First-principles data

At the GGA-PBEsol level, Ga$_3$BP$_4$ (space group R3m) (remark: without LO-TO splitting) shows a highest optical phonon frequency at Γ of 717 cm^-1. According to mBEEF, ordered CuInS$_{0.5}$Te$_{1.5}$ (space group C2) has a reciprocal of the direction-averaged inverse hole effective mass of 0.357 m0. At the r²SCAN level, Nb$_3$Co (space group Pm$\bar{3}$n) (remark: without LO-TO splitting) shows a highest optical phonon frequency at Γ of 323 cm^-1. At the r2SCAN+D3(BJ)-ATM level, ZnGa$_2$Se$_2$Te$_2$ (space group P1) shows an effective mass of electrons of 0.16 m0. At the r²SCAN level, Cu$_2$In$_2$SO$_3$ (space group Cm) (remark: doubtful: the cells may differ in a second way, such as a distortion that only some of them made, so their differences needn't come from the stated change) shows a computed band-gap energy of 0.48 eV. At the r²SCAN level, Al2 S1 Se1 Te1 (space group Cc) (on the lattice of Ga2SeSTe) shows a mean nearest-neighbour (NN) spacing of 2.376 angstrom and an average distance from the Al site to its 4 nearest neighbors of 2.423 angstrom. According to GGA-PBEsol, Sr$_4$ZnAl (space group P4/mmm) (at the lattice parameters of Ca$_4$ZnAl) has an orientationally averaged unscreened plasma frequency of 2.972 eV, a basal-plane Drude plasma energy ħω_p of 3.420 eV, a c-axis Drude plasma frequency of 1.762 eV, a ⟨ρλ⟩ (orientational average) of 25.72 10⁻¹⁶ Ω m², a ρλ perpendicular to the c-axis of 19.50 10⁻¹⁶ Ω m² and a c-axis resistivity–mean free path product of 71.09 10⁻¹⁶ Ω m². At the r²SCAN level, KLuO2 (space group R-3m) shows a cell parameter a of 3.371 angstrom, a c-axis lattice parameter of 18.54 angstrom, a mass density of 6.718 g/cc and a mean nearest-neighbour (NN) spacing of 2.380 angstrom. At the r²SCAN level, AgCNS (space group Pnnm) (-0.75% biaxial strain in the (001) plane) shows an elastic strain energy of 0.222 meV/atom and a mean in-plane normal stress in the tension-positive convention of -0.214 GPa. At the r²SCAN level, Mg$_2$Sn$_3$S$_5$ (space group R$\bar{3}$m) shows an atomic volume of 21.9 Å³ per atom. According to r2SCAN0, alpha-rhombohedral B has a computed minimum direct band gap of 3.203 eV. Experiment gives B (amorphous) a smallest direct gap of 1.38 eV (film, from spectral dependence of imaginary permittivity, optical constants). According to r²SCAN, YPdZnGe$_2$ (space group I$\bar{4}$m2) (at the lattice parameters of YPdZnSi$_2$) has a c-axis resistivity–mean free path product of 22.39 10⁻¹⁶ Ω m². At the r²SCAN level, ScCuCoGa (space group F$\bar{4}$3m) (remark: doubtful: a missing or small moment may come from starting with too little spin, or none) shows an atomic volume of 13.7 Å³ per atom. At the SevenNet-l3i5 (machine-learned potential) level, Cr3SnGe2 (space group P6/mmm) shows an atomic volume of 16.2 Å³ per atom. At the HSE06 level, Ag2PAsO6 (space group P-1) shows a computed band-gap energy of 2.51 eV. At the r²SCAN level, ordered Cu$_2$ZnSnSe$_{3.5}$S$_{0.5}$ (space group P1) (under an applied pressure of 1.5 GPa) shows a minimum optical phonon frequency ω$_{min}$ at the Γ point (imaginary modes negative) of 40.81 cm^-1. At the HSE06+D3 level, ZrSe$_2$ (space group R$\bar{3}$m) (+1.5% (0001) biaxial strain, out-of-plane dimension fixed) shows a computed minimum direct band gap of 1.903 eV, an elastic strain energy of 4.618 meV/atom and a mean in-plane normal stress in the tension-positive convention of 1.854 GPa. Measurements on unstrained ZrSe2 (P-3m1) find a smallest direct gap of 1.61 eV. According to r²SCAN, Cu$_2$ZnSnS$_4$ (space group I$\bar{4}$) has an atomic volume of 19.8 Å³ per atom. As measured, it has a volume of 20.02 Å³/atom (293 K, diffraction). According to GGA-PBEsol, Mg$_2$Ir$_3$Zn$_3$ (space group Amm2) has an atomic volume of 14.7 Å³ per atom. According to SOGGA, TaPtAl (space group I4mm) has an atomic volume of 15.2 Å³ per atom. According to r²SCAN, Ga$_2$B$_4$As$_3$Sb$_3$ (space group P3m1) (-1% biaxial strain parallel to (0001)) has a minimum optical phonon frequency ω$_{min}$ at the Γ point (imaginary modes negative) of 50.20 cm^-1. At the r²SCAN level, RbKAuAs (space group P2$_1$/m) (-1.5% biaxial strain parallel to (010)) shows an atomic volume of 30.8 Å³ per atom. According to sX-LDA, CdHg5Se2Te4 (space group Cm) (at 1 GPa) has a computed band-gap energy of 0.00 eV. At the GGA-PBEsol level, Mo$_2$SnS$_6$ (space group P$\bar{3}$m1) (at the lattice parameters of Hf$_2$SnS$_6$) shows a density of electronic states g(E) within roughly 0.2 eV on either side of the Fermi level of 0.613 states/eV per atom and a largest local magnetic moment (spin contribution) of 0.000 Bohr magnetons. According to Vashishta (force field), zinc-blende InP (space group F$\bar{4}$3m) (+2% biaxial strain parallel to (110)) has a minimum optical phonon frequency ω$_{min}$ at the Γ point (imaginary modes negative) of 297.1 cm^-1. At the GGA-PBEsol level, scheelite LuVO$_4$ shows a formation energy of -3.05 eV per atom. According to r²SCAN, Fe2Ni2Tl (space group R-3m) has a formation energy of 0.23 eV per atom. At the GGA-PBEsol level, La$_2$InFeO$_6$ (space group R$\bar{3}$) (remark: not the ground state) shows a formation energy of -2.45 eV per atom. According to EAM (force field), Ag$_3$Al$_5$ (space group P2/m) (remark: doubtful: it relaxed to a cell whose proportions differ from the given one's by over 8%) has a VRH shear modulus G of 29.16 GPa, an isotropic Young's modulus in the Voigt–Reuss–Hill (VRH) scheme of 79.81 GPa, a VRH Poisson's ratio of 0.369, a polycrystalline longitudinal sound velocity of 4.954 km s⁻¹, a transverse wave speed c$_T$ in a polycrystalline solid of 2.259 km s⁻¹ and a Debye temperature Θ$_D$ from the average sound velocity of 296.8 K. According to LDA, rhombohedral GdOF has a largest local magnetic moment (spin contribution) of 6.888 Bohr magnetons. According to LAK, InSnSb (space group P3m1) (under uniaxial strain of +0.75% in the [0001] direction) has an atomic volume of 34.0 Å³ per atom. According to r²SCAN, Ca$_2$RhCuGa (space group Imm2) (under an applied pressure of 1.5 GPa) has a cell parameter a of 4.153 angstrom, a b-axis length of 8.913 angstrom, a c-axis lattice parameter of 5.421 angstrom, a mass density of 5.235 g/cc, a mean nearest-neighbour (NN) spacing of 2.700 angstrom and a shortest Ca–neighbor distance in the first coordination shell of 3.023 angstrom.